Compound & Symmetry & System & Functional & Remark & Result & lab value \\
\hline
TiOsAl2 & F-43m & - & SevenNet-l3i5 (machine-learned potential) & - & volume 14.3 Å³ per atom & - \\
trigonal Ga$_3$AsSb$_2$ & P3m1, no. 156 & under 4 GPa pressure & GAM & - & volume 27.1 Å³ per atom & - \\
trigonal InSiTe$_3$ & P$\bar{3}$1m, no. 162 & uniaxially strained by -2.4% along [1$\bar{1}$00] & HSE06+D3 & - & lattice constant a 6.936 Å; lattice constant c 7.332 Å; density 5.630 g/cm³; mean distance to the nearest neighbour 2.550 Å; shortest distance from In to its first shell of neighbours 2.964 Å; longest distance from In to its first shell of neighbours 3.014 Å & - \\
trigonal Al$_2$Tl$_2$SSe$_3$ & P3m1, no. 156 & -2% (0001) biaxial strain & PET-OMat-S (machine-learned potential) & - & energy relative to the unstrained cell 6.148 meV/atom; mean in-plane stress, positive in tension -2.106 GPa & - \\
RbSc2F7 & Cmmm & - & r2SCAN+D3(BJ)-ATM & - & lowest optical phonon at the zone centre (negative if imaginary) 70.91 cm⁻¹; mean electronic relative permittivity 2.348; long-wavelength refractive index (mean over directions) 1.532 & - \\
α-zinc pyrovanadate & - & uniaxially strained by -1% along [001] & r2SCAN0 & - & volume 13.0 Å³ per atom & unstrained Zn2V2O7 (C2/m): volume = 12.71 Å³/atom (diffraction) \\
CsKPbF6 & P3m1 & -3% biaxial strain in the (0001) plane, other dimensions held & GGA-PBEsol & - & lowest optical phonon at the zone centre (negative if imaginary) -25.48 cm⁻¹; mean electronic relative permittivity 2.486; long-wavelength refractive index (mean over directions) 1.577; birefringence (extraordinary less ordinary index) -0.024 & - \\
rhombohedral Ti$_3$Al$_2$ & R$\bar{3}$m, no. 166 & - & LDA & - & density of states within about 0.2 eV of the Fermi level 1.035 states/eV per atom; largest spin moment on one atom 0.000 μB & - \\
CaSnO3 & R-3 & - & HSE & - & calculated band gap 4.81 eV & band gap = 4.4 eV (powder, optical absorption) \\
NiTiAl2 & P3m1 & - & r²SCAN & - & resistivity at 300 K 132.2 μΩ cm & - \\
orthorhombic Pd$_3$Cu$_2$Ge & Cmmm, no. 65 & uniaxially strained by -1% along [010] & HSE & - & lowest optical phonon at the zone centre (negative if imaginary) 89.21 cm⁻¹ & - \\
triclinic AgAuAlAsS$_4$ & P1, no. 1 & - & HSE & doubtful: it relaxed to a cell whose proportions differ from the given one's by over 8% & transverse speed of sound in a polycrystal 1.481 km/s; elastic Debye temperature 171.8 K & - \\
monoclinic Bi$_2$Si$_2$O$_7$ & C2/m, no. 12 & under 12 GPa pressure & r2SCAN+D3(BJ) & without LO-TO splitting & highest zone-center phonon frequency 1013 cm⁻¹ & - \\
orthorhombic TiWAl & Cmcm, no. 63 & - & HSE & - & formation energy -0.15 eV per atom & - \\
monoclinic Y$_4$Te$_3$Se$_2$S$_2$ & C2, no. 5 & - & GGA-PBEsol & - & calculated band gap 1.27 eV & - \\
MgCdZnTe2Se & C2 & - & LDA & - & volume 29.0 Å³ per atom & - \\
tetragonal Y$_2$ScInN$_4$ & P4/mmm, no. 123 & +1.5% (001) biaxial strain & HSE & - & calculated smallest direct gap 0.723 eV; energy relative to the unstrained cell 6.493 meV/atom; mean in-plane stress, positive in tension 5.034 GPa & - \\
monoclinic Zn$_2$ScPd$_2$ & C2/m, no. 12 & - & MACE-MPA-0 (machine-learned potential) & without LO-TO splitting & highest zone-center phonon frequency 180 cm⁻¹ & - \\
tetragonal CuInSe$_2$ (copper indium diselenide) & P$\bar{4}$m2, no. 115 & - & GGA-PBEsol & - & lowest optical phonon at the zone centre (negative if imaginary) 50.70 cm⁻¹; mean lattice thermal conductivity at 300 K 8.472 W/(m K); lattice thermal conductivity across the c axis at 300 K 8.799 W/(m K); lattice thermal conductivity along the c axis at 300 K 7.817 W/(m K); mean lattice thermal conductivity at 300 K with a single isotope of each element 8.554 W/(m K) & CuInSe2 (I-42d): thermal conductivity = 3.7 W/(m K) (298 K); CuInSe2 (chalcopyrite, I-42d): thermal conductivity = 3.7 W/(m K) (300 K), thermal conductivity = 8.6 W/(m K) \\
hexagonal WNbGe$_2$ & P$\bar{6}$m2, no. 187 & - & vdW-DF3-opt2 & - & formation energy -0.03 eV per atom & - \\
rhombohedral MgCd$_3$S$_2$Se$_2$ & R3m, no. 160 & - & GGA-PBEsol & - & calculated smallest direct gap 0.824 eV & - \\
tetragonal Ti$_5$V$_3$ & P4/mmm, no. 123 & - & r²SCAN & - & density 5.190 g/cm³; mean distance to the nearest neighbour 2.673 Å; lattice constant a 3.148 Å; mean distance from the V site to its 8 nearest neighbours 2.678 Å & - \\
tetragonal BaCo$_2$SbAs & I4mm, no. 107 & - & PET-OMat-S (machine-learned potential) & without LO-TO splitting & highest zone-center phonon frequency 275 cm⁻¹ & - \\
tetragonal Y$_5$Te & P4/mmm, no. 123 & - & LAK & doubtful: it includes the strain energy of another functional's geometry & formation energy -0.34 eV per atom & - \\